r2SCAN meta-GGA gives InAlO3 (R3c) a formation enthalpy of -2.52 eV/atom.
DFT (PBEsol) predicts that Ca₂MnBiO₆ (010) (C2/m) (5.6 Å thick layer) (remark: not the ground state) has a largest atomic spin magnetic moment of 1.540 μB.
DFT (PBEsol) predicts that the neutral Sb self-interstitial in LaPtSbO₆ (P312) (54-atom supercell, elemental reference states) has a ΔE_f of 2.50 eV.
r2SCAN+D3(BJ) gives an ultrathin sheet of TaWMo₃S₁₀ (Cm) (1-layer-thick film) a near-Fermi-level density of states (DOS, window half-width ≈ 0.2 eV) of 0.229 states/eV per atom.
revTPSS gives AgHg₂BSe₄ (I4̄) (remark: doubtful: it includes the strain energy of another functional's geometry) a formation enthalpy of -0.06 eV/atom.
PET-OMat-S (machine-learned potential) predicts that a neutral Ta vacancy in TaSn2S2Se4 (P3m1) (36-atom cell, from the pure elements) (remark: doubtful: it includes the strain energy of another functional's geometry) has a ΔE_f of 2.87 eV.
SevenNet-l3i5 (machine-learned potential) predicts that GaSn₂As (I4̄2d) has a formation enthalpy of 0.06 eV/atom.
DFT (PBEsol) gives a neutral Sc vacancy in Sc2PdGa3 (P63/mmc) (36-atom cell, from the pure elements) a ΔE_f of 1.97 eV.
HSE06 hybrid DFT gives Cd8TeSe4S3 (Cm) a CBM effective mass of 0.13 m0.
r2SCAN meta-GGA predicts that Mo substituting for Fe (next to 4 Fe and 4 Si) in Fe3Si (Fm-3m) (4.17% Mo) has a near-Fermi-level density of states (DOS, window half-width ≈ 0.4 eV) of 0.677 states/eV per atom, a spin polarization near the Fermi level of -29.49 %, a total spin moment per cell of 46.22 μB and a largest atomic spin magnetic moment of 2.629 μB.
rVV10 predicts that an ultrathin sheet of SnZnSe₂ (P6₃mc) (1-layer-thick film) has a calculated band gap of 1.24 eV.
DFT (PBEsol) gives Si at the O position in α-PbO2-type SnO₂ (Pbcn) (1 in every 16 substituted) a calculated max. energy gap near E_F of 0.590 eV and a calculated HOMO-LUMO gap of 0.117 eV. When SnO2 (Pbcn) is measured, the band gap is 3.74 eV (film, optical transmission).
HSE06 hybrid DFT predicts that K₃WS₄ (001) (I4̄3m) (7.6 Å thick layer) (remark: doubtful) has a near-Fermi-level density of states (DOS, window half-width ≈ 0.2 eV) of 0.620 states/eV per atom.
r2SCAN meta-GGA gives a neutral vacancy on the vanadium sublattice in a sheet of VCdI₄ (36-atom supercell, elemental reference states) a ΔE_f of 2.46 eV.
HSE06 hybrid DFT predicts that MgCd₃Zn₂Te₂S₄ (Cm) has a D_calc of 4.657 g/cm^3, a mean nearest-neighbour (NN) spacing of 2.484 angstrom, a cell parameter a of 21.92 angstrom, a b-axis lattice constant of 4.186 angstrom, a cell length c of 6.806 angstrom and a β angle of the conventional unit cell of 90.35 deg.
HSE06 hybrid DFT gives a neutral Cu antisite on the Bi site in BaCuBiTe₃ (P1̄) (36-atom supercell, elemental reference states) (remark: doubtful: it includes the strain energy of another functional's geometry) a ΔE_f of 1.70 eV.
SevenNet-0 (machine-learned potential) predicts that Pt at the Ni position (next to 3 Ge) in La₂Ni₂GeSi (P6̄m2) (1 in every 8 substituted) has a substitution energy E_sub of -1.19 eV.
r2SCAN+D3(BJ) predicts that Hf₂ZrNbN₄ (112̄0) (R3̄m) (7.9 Å thick layer) has a surface energy γ of 3.18 J/m².
SevenNet-l3i5 (machine-learned potential) predicts that U₄N₄ICl₃ (I4mm) has a mean atomic volume of 22.1 Å^3/atom.
SevenNet-l3i5+D3(BJ) (machine-learned potential) gives Ag₂HfCl₆ (P3̄1m) a stiffness matrix element C44 of 1.83 GPa and a ν_VRH of 0.399.
r2SCAN meta-GGA gives Si at the B position in β-YbBO₃ (1 in every 8 substituted) a substitution energy E_sub of 2.10 eV.
r2SCAN meta-GGA predicts that Hf₂IrSi₂ (100) (Immm) (7.5 Å thick layer) has a near-Fermi-level density of states (DOS, window half-width ≈ 0.2 eV) of 0.655 states/eV per atom.
DFT (PBEsol) predicts that MoWSb3 (Cm) has a near-Fermi-level density of states (DOS, window half-width ≈ 0.4 eV) of 0.488 states/eV per atom and a mixing enthalpy with respect to C2/m Mo₂Sb₃ and C2/m W₂Sb₃ of 1.879 meV/atom.
DFT (PBEsol) predicts that As at the P position in Y₆SbP₂Se₃ (P1̄) (1 in every 6 substituted) has a near-Fermi-level density of states (DOS, window half-width ≈ 0.4 eV) of 0.322 states/eV per atom.